Simulation summary

cubic Ga1 Ni3 in Pm-3m, cubic, (111)-oriented surface, 4.1 Å thick layer / DFT (PBEsol) / mean nearest-neighbor separation: 2.420 Å / geometric slab thickness excluding atomic radii: 2.329 Å / shortest interatomic distance: 2.392 Å
triclinic Mg1 Si1 in P-1, triclinic, (010)-oriented surface, 17.3 Å thick layer / RPBE / density of states N(E) averaged over approximately EF ± 0.2 eV: 0.292 states/eV per atom
LaNi2Ge2 in I4/mmm / DFT-LDA / density of states N(E) averaged over approximately EF ± 0.2 eV: 0.768 states/eV per atom
Ba2SrHfTi2O9 in Cmmm / rSCAN (remark: doubtful: it includes the strain energy of another functional's geometry) / ΔEf: -3.54 eV per atom
PtNiSi2 in P4mm, neutral Ni vacancy, 32-atom cell, from the pure elements / DFT-LDA / formation enthalpy: 1.91 eV
CdHgZnS3 in P3m1, neutral S vacancy (next to 3 Cd and 1 Hg), under +2% of biaxial strain in the (0001) plane (on the ordered crystal's own axes), 24-atom cell / HSE06@PBE / calculated maximum bandgap in the neighbourhood of the Fermi energy: 1.916 eV / calculated energy of the lowest unoccupied state relative to the highest occupied state: 1.916 eV
trigonal Al1 I6 In1 O18 in P3, trigonal / DFT-LDA (remark: doubtful) / electron band mass: 0.88 m₀
Ta3Br6Cl2, sheet / DFT (PBEsol) / mean nearest-neighbor separation: 2.542 Å / vertical distance between the top and bottom atoms: 3.571 Å / lattice parameter a: 6.897 Å / mean Br–neighbor distance (2 nearest neighbors): 2.602 Å / mean Cl–neighbor distance (2 nearest neighbors): 2.539 Å
HfZrN2 in P-6m2, neutral N interstitial, 36-atom cell, from the pure elements / DFT (PBE) (remark: doubtful: it includes the strain energy of another functional's geometry) / formation enthalpy: 3.28 eV
alpha-tin in Fd-3m, cubic, (001)-oriented surface, H-capped slab of thickness 5.0 Å / DFT (PBE) / distance between the slab's top and bottom atomic planes, not counting H: 3.195 Å / smallest separation between two non-hydrogen atoms: 2.844 Å
CrBr3 (chromium tribromide), isolated sheet / r2SCAN meta-GGA / EA: 4.56 eV
monoclinic Ba2 Ge1 S2 Se2 in P21/m, monoclinic / r2SCAN meta-GGA / volume per atom: 29.7 Å³ per atom
trigonal Mg3 O4 Zn1 in P3m1, trigonal, (11-20)-oriented surface, 4.8 Å thick layer / DFT-LDA / ionization potential: 5.61 eV
trigonal As3 In6 P1 Sb2 in P31m, trigonal / r²SCAN+D3(BJ) / volume per atom: 29.6 Å³ per atom
Ti2AgCu in P4mm, (110) surface, 4.5 Å film / DFT (PBEsol) / vacuum work function: 4.27 eV
Ti2Ga in P63/mmc / PET-OMat-S (machine-learned potential) / volume per atom: 16.2 Å³ per atom; vs measured: volume 16.15 Å³/atom (diffraction)
trigonal Mo1 S1 Te3 W1 in P3m1, trigonal, Br incorporated on the S sublattice (Br_S), on 1 of 4 sublattice sites / DFT-LDA (remark: doubtful: it includes the strain energy of another functional's geometry) / energy of substitution: 0.82 eV
cubic Bi3 Sr4 in I-43d, cubic, neutral Bi-site vacancy (V_Bi), 28-atom supercell, Bi-rich conditions / DFT (PBE) / formation enthalpy: 0.65 eV
orthorhombic Al2 As1 Ga3 Sb4 in Imm2, orthorhombic / PET-OMAD-S (machine-learned potential) / Hill-averaged shear modulus GH: 28.22 GPa / Hill-averaged Young's modulus: 71.68 GPa / VRH Poisson's ratio: 0.270 / theoretical Vickers hardness (Hv, empirical model): 4.261 GPa / vL (polycrystal): 4.241 km/s / speed of sound (shear waves, polycrystal): 2.380 km/s
tetragonal SbOBr (antimony oxybromide) in P4/nmm, tetragonal, isolated sheet, 2L / PBE+D3(BJ) / mean nearest-neighbor separation: 2.546 Å / vertical distance between the top and bottom atoms: 13.86 Å / average spacing between neighboring layers: 8.249 Å
tetragonal F1 Li4 N1 in I41/a, tetragonal, neutral N-site vacancy (V_N), supercell size: 24 atoms, reference: pure elements / r2SCAN meta-GGA (remark: doubtful: it includes the strain energy of another functional's geometry) / formation enthalpy: 4.27 eV
monoclinic Al2 Ni1 Zn1 Zr2 in C2/m, monoclinic / PET-OMat-S (machine-learned potential) / Hill-averaged shear modulus GH: 54.93 GPa / Hill-averaged Young's modulus: 141.8 GPa
trigonal Mg1 Mn1 Te2 in P3m1, trigonal, neutral Te-site vacancy (V_Te) (site 6 of 6), simulation box of 36 atoms / PW91+U / cell spin magnetic moment: 45 μB / max. atomic spin moment ms: 4.619 μB
zinc-blende aluminum phosphide, (110)-oriented surface, 15.5 Å thick layer / DFT-LDA / ionization potential: 5.88 eV